Computed values

- Li$_{5}$Cr$_{8}$Mo$_{3}$O$_{19}$ (P1): r2SCAN+U net magnetic moment μ 0.00 μB/atom
- K$_{2}$TiSe$_{3}$ (Cmc2$_{1}$): DFT (r2SCAN) net magnetic moment μ 0.00 μB/atom
- Ca$_{3}$YSb$_{3}$ (R3c): r2SCAN+rVV10 net magnetic moment μ 0.00 μB/atom
- CsAl(SeO3)2 (P63mc): DFT-PBE net magnetic moment μ 0.00 μB/atom
- rhombohedral FeF3 (R-3c): r2SCAN+U+rVV10 net magnetic moment μ 0.00 μB/atom
- EuGaSi (P63/mmc): DFT (r2SCAN) net magnetic moment μ 0.00 μB/atom
- Rh$_{2}$CuSi (Fm$\bar{3}$m): DFT (r2SCAN) net magnetic moment μ 0.00 μB/atom
- half-Heusler LiMgBi (F$\bar{4}$3m): DFT-PBE net magnetic moment μ 0.00 μB/atom
- Na$_{4}$Cu$_{2}$Hg$_{2}$S$_{5}$ (Fmm2): DFT (r2SCAN) net magnetic moment μ 0.00 μB/atom
- LiReF$_{5}$ (P$\bar{1}$): DFT (r2SCAN) net magnetic moment μ 0.00 μB/atom
- L10 FeNi (P4/mmm): DFT-PBE net magnetic moment μ 1.64 μB/atom; vs expt.: Fe0.5Ni0.5 (alloy, Fm-3m): saturation moment per atom = 1.65 μB (magnetisation)
- Lu$_{2}$Hf$_{6}$O$_{15}$ (P1): r2SCANh net magnetic moment μ 0.00 μB/atom
- ReMn$_{6}$Ir$_{6}$ (I4/mmm): DFT (r2SCAN) net magnetic moment μ 0.00 μB/atom
- Li2Fe3Ni9Si4P3 (P-6): DFT (r2SCAN) net magnetic moment μ 0.30 μB/atom
- Li$_{4}$Al$_{3}$Hf$_{3}$O$_{12}$Cl (P$\bar{4}$3n): DFT (r2SCAN) net magnetic moment μ 0.00 μB/atom
- SrHgBr$_{4}$ (I4$_{1}$/a): r2SCAN+rVV10 net magnetic moment μ 0.00 μB/atom
- Li5Nb3O6F3 (P-62m): DFT (r2SCAN) net magnetic moment μ 0.00 μB/atom
- Be2ScF7 (Immm): DFT (r2SCAN) net magnetic moment μ 0.00 μB/atom
- Bi$_{3}$CuO$_{4}$Br$_{2}$ (Amm2): r2SCANh net magnetic moment μ 0.00 μB/atom
- Na(ClO$_{4}$)Ne$_{4}$ (F$\bar{4}$3m): PBE0 net magnetic moment μ 0.00 μB/atom
- iridium(IV) oxide (P4$_{2}$/mnm): DFT (r2SCAN) net magnetic moment μ 0.00 μB/atom
- sodium lanthanum oxide (I4$_{1}$/amd): hybrid DFT (HSE06) net magnetic moment μ 0.00 μB/atom
- Y3InN (Pm-3m): DFT-PBE net magnetic moment μ 0.00 μB/atom
- CaGd$_{2}$O$_{4}$ (Cmcm): DFT (r2SCAN) net magnetic moment μ 0.00 μB/atom
- TmHf$_{5}$NiTe$_{2}$ (Amm2): DFT (r2SCAN) (remark: 4f moments left out) net magnetic moment μ 0.00 μB/atom
- MnTaO3F3 (R3): r2SCAN+U net magnetic moment μ 0.00 μB/atom
- Rh2FeGa (Fm-3m): DFT (r2SCAN) net magnetic moment μ 1.12 μB/atom
- CsPt$_{2}$Se$_{3}$ (R$\bar{3}$m): DFT-PBE net magnetic moment μ 0.00 μB/atom
- K$_{2}$MnCr$_{2}$Te$_{5}$ (P3m1): r2SCAN+rVV10 (remark: the magnetic order is undecided) net magnetic moment μ 1.10 μB/atom
- Ba$_{2}$HgWO$_{6}$ (I4/m): hybrid DFT (HSE06) net magnetic moment μ 0.00 μB/atom
- AgNiF4 (P2/c): r2SCAN+U (remark: the magnetic order is undecided) net magnetic moment μ 0.00 μB/atom
- Cs2U2O7 (C2/m): r2SCAN+U net magnetic moment μ 0.00 μB/atom